Simulation summary

Ni$_3$Al$_4$ [C2/m, monoclinic], -1% uniaxial strain along [010]; GGA-PBEsol; D(E) averaged from about 0.2 eV below to about 0.2 eV above E$_F$ 0.491 states/eV per atom; E(ε) − E(0) 0.289 meV atom⁻¹; uniaxial stress (+ tensile, − compressive) -0.815 GPa
HfZr$_2$Ta$_3$N$_6$ [Pmm2, orthorhombic], +0.5% biaxial strain in the (010) plane; PET-MAD-S 1.6 (machine-learned potential); E(ε) − E(0) 1.008 meV atom⁻¹; mean in-plane stress (negative in compression) 2.755 GPa
L12-ordered Fe$_3$Pt; LDA (VWN) (remark: doubtful); average electron speed at the Fermi level 2.791 10⁵ m/s
hexagonal close-packed Zn, +2.25% biaxial strain in the (11-20) plane, other dimensions held; SevenNet-l3i5 (machine-learned potential); lowest q = 0 optical phonon frequency ν$_{opt}$ (minus sign if imaginary) 45.57 cm⁻¹
Sr$_2$HfTiO$_6$ [P4/mcc, tetragonal]; rSCAN (remark: doubtful: it includes the strain energy of another functional's geometry); heat of formation -3.60 eV atom⁻¹
Sr$_3$TiRuO$_7$ [I4mm, tetragonal], -1.5% biaxial strain in the (110) plane; SevenNet-l3i5 (machine-learned potential); volume per atom 13.1 Å³ per atom
Sr$_2$PbTiO$_6$ [P4/mmm, tetragonal]; GGA-PBEsol; CBM effective mass 0.21 mₑ
Bi$_2$Se$_3$ [Pnma, orthorhombic], at 1.5 GPa; LDA; volume per atom 25.6 Å³ per atom; vs measured: Bi2Se3 (Pnma) at ambient pressure: volume = 28.11 Å³/atom (diffraction)
Ag$_2$S [Cmcm, orthorhombic], +1.2% biaxial strain in the (100) plane; GGA-PBEsol; lowest q = 0 optical phonon frequency ν$_{opt}$ (minus sign if imaginary) 25.12 cm⁻¹
MgSiO$_3$ [C2/m, monoclinic], +3% biaxial strain in the (100) plane; LDA (remark: doubtful); E(ε) − E(0) 18.41 meV atom⁻¹
FeCoB [Ima2, orthorhombic]; GGA-PBE; distance from Fe to its farthest first-shell neighbor 2.696 angstrom
ordered Ga$_{0.5}$Al$_{1.5}$O$_3$ [Cm, monoclinic]; r²SCAN (remark: doubtful: it includes the strain energy of another functional's geometry); heat of formation -2.81 eV atom⁻¹
Ca$_2$Fe$_2$OS$_2$F$_2$ [I4/mmm, tetragonal]; PET-OMat-S (machine-learned potential); lowest q = 0 optical phonon frequency ν$_{opt}$ (minus sign if imaginary) 23.50 cm⁻¹
RbAgIn2Br8 [P-1]; GGA-PBEsol; calculated E$_g$ (direct) 0.752 eV
MgLaLuO$_4$ [I4mm, tetragonal], at 3 GPa; PBEsol+D3; calculated band-gap energy 2.81 eV
HfTiO$_2$S$_2$ [Cmmm, orthorhombic], at 4 GPa; GGA-PBEsol; a 6.624 angstrom; b 8.582 angstrom; lattice parameter c 3.121 angstrom; density ρ 6.036 g/cm3; ⟨d$_{NN}$⟩ 2.138 angstrom; minimum first-shell distance around O 1.980 angstrom